DFT results

Ba2InP2 [Cmc21], +1.5% biaxial strain in the (001) plane, other dimensions held by r2SCAN => elastic strain energy 3.245 meV atom⁻¹, average in-plane normal stress (+ tensile, − compressive) 1.152 GPa
V3Al [Pm-3n] by PBEsol+DMFT => largest lasting magnetic moment of any d shell in the paramagnetic regime 0.466 Bohr magnetons, maximum short-time (τ = 0) d-shell moment 1.945 Bohr magnetons, quasiparticle mass renormalization 1.414
WMn2B4 [Immm, No. 71], +4.5% biaxial strain in the (010) plane by PBEsol => near-Fermi-level density of states (DOS, window half-width ≈ 0.2 eV) 0.373 states/eV per atom, spin polarization near the Fermi level -22.02 %, largest local spin magnetic moment μ_spin 1.785 Bohr magnetons, elastic strain energy 61.47 meV atom⁻¹, average in-plane normal stress (+ tensile, − compressive) 24.68 GPa
Ti5Co6Cu [Immm, No. 71], +3% uniaxial strain along [001] by EAM (force field) (remark: doubtful: it relaxed to a cell whose proportions differ from the given one's by over 8%) => V/N 13.8 Å^3/atom
YTa7O19 [P-6c2, No. 188], +0.5% biaxial strain in the (0001) plane by r2SCAN+rVV10 => calculated direct gap Eg,dir 3.806 eV
Ru3Ni2Cu [P4mm, No. 99], -1.5% biaxial strain in the (001) plane by r2SCAN => V/N 12.2 Å^3/atom
ordered VS0.5Se1.5 [Pmm2, No. 25] by vdW-DF-C09 => near-Fermi-level density of states (DOS, window half-width ≈ 0.4 eV) 0.437 states/eV per atom, spin polarization near the Fermi level -26.43 %, largest local spin magnetic moment μ_spin 0.978 Bohr magnetons
KTlZn2P2 [P-3m1] by LDA => me* 0.30 mₑ
C5FeO5 [C2/c], at 1.5 GPa by HSE06+D3 => me* 3.08 mₑ
TiVO3 [Pm-3m, No. 221] by PBEsol (remark: not the ground state) => enthalpy of formation -2.00 eV per atom
Cs2H2SSe [P-1, No. 2] by PBEsol => median optical transition energy 7.392 eV
FePt3Ni2 [P1], P1 order by HSE06 (remark: doubtful: it includes the strain energy of another functional's geometry) => enthalpy of formation -0.37 eV per atom
Ti5Rh4Pt [P4/mmm] by PET-OMat-S (machine-learned potential) => polycrystalline shear modulus in the Voigt-Reuss-Hill approximation 52.44 GPa, Young's modulus (Voigt–Reuss–Hill average) 143.7 GPa, single-crystal elastic constant C11 258.3 GPa, single-crystal elastic constant C12 125.4 GPa, single-crystal elastic constant C13 161.2 GPa, single-crystal elastic constant C33 250.4 GPa
NaC9H7O7 [P-1, No. 2], -1.5% uniaxial strain along [001] by r2SCAN (remark: doubtful) => orientationally averaged effective hole mass (harmonic average) 2.680 mₑ
TiS3 [P21/m, No. 11] by LC-ωPBE => calculated direct gap Eg,dir 5.864 eV [observed: optical gap = 1.0 eV (rounded literature value)]
Ti4RuPt [P4/mmm, No. 123] by optPBE-vdW => calculated band gap Eg 0.00 eV
Mg2CdGeS4 [Cm], +3% biaxial strain in the (001) plane by r2SCAN+rVV10 => cell parameter a 5.476 angstrom, unit-cell edge length b 5.463 angstrom, lattice parameter c 10.52 angstrom, mass density 3.821 g/cm³, ⟨dNN⟩ 2.524 angstrom, largest Ge–ligand distance in the first coordination shell 3.023 angstrom
Ti2NiLi5 [I4/mmm, No. 139] by r2SCAN-L => near-Fermi-level density of states (DOS, window half-width ≈ 0.2 eV) 0.771 states/eV per atom
Si5CSn4 [R3m, No. 160], -1% biaxial strain in the (11-20) plane by PBEsol => V/N 23.0 Å^3/atom
AgAuCu2In8 [I4/mmm, No. 139] by r2SCAN => enthalpy of formation -0.12 eV per atom
cubic PbHfO3 [Pm-3m, No. 221] by r2SCAN => me* 0.29 mₑ
CaAuBi [P63/mmc, No. 194], at 4 GPa by BEEF-vdW => V/N 26.3 Å^3/atom [observed: CaAuBi (F-43m) at ambient pressure: volume = 26.80 Å³/atom (diffraction)]
BAlPSb [Fmm2] by WC (remark: doubtful: it includes the strain energy of another functional's geometry) => configurational energy (P-4m2 ordering taken as zero) -17.49 meV atom⁻¹
C18H16Cl2N4Pd [P-1, No. 2], at 1 GPa by HSE06+D3 => calculated direct gap Eg,dir 4.241 eV
Li4IrAuIn2 [P-6m2, No. 187] by PET-MAD-S 1.6 (machine-learned potential) => single-crystal elastic constant C44 8.24 GPa, νH 0.389, polycrystalline longitudinal sound velocity 3.160 km s⁻¹, transverse acoustic velocity vT in polycrystalline form 1.347 km s⁻¹, Debye temperature from elastic constants 173.1 K
Sr2IrInO6 [C2/m, No. 12], -0.75% biaxial strain in the (001) plane by r2SCAN => total magnetic moment per atom 0.20 Bohr magnetons per atom
InPd4BiSb2 [Cm, No. 8], Cm order by r2SCAN => near-Fermi-level density of states (DOS, window half-width ≈ 0.4 eV) 0.431 states/eV per atom, configurational energy (Imm2 ordering taken as zero) -7.075 meV atom⁻¹
WIrCo2 [Cmcm, No. 63], +0.8% biaxial strain in the (010) plane by PBEsol => V/N 12.4 Å^3/atom
Ba2Lu2S5 [Ima2] by r2SCAN => orientationally averaged effective hole mass (harmonic average) 0.500 mₑ
Al2W5 [R-3m, No. 166] by EAM (force field) => single-crystal elastic constant C44 83.30 GPa, νH 0.320, polycrystalline longitudinal sound velocity 5.004 km s⁻¹, transverse acoustic velocity vT in polycrystalline form 2.574 km s⁻¹, Debye temperature from elastic constants 337.2 K
ZnGaAlS4 [I-4, No. 82], at 1 GPa by r2SCAN => cell parameter a 5.267 angstrom, lattice parameter c 10.33 angstrom, mass density 3.365 g/cm³, ⟨dNN⟩ 2.269 angstrom, minimum first-shell coordination distance d_min of S 2.254 angstrom, largest S–ligand distance in the first coordination shell 2.331 angstrom
MnFeCo2Ni4 [Pmm2, No. 25], -3% biaxial strain in the (001) plane by r2SCAN => largest Mn–ligand distance in the first coordination shell 2.580 angstrom, (001) out-of-plane strain 4.388 %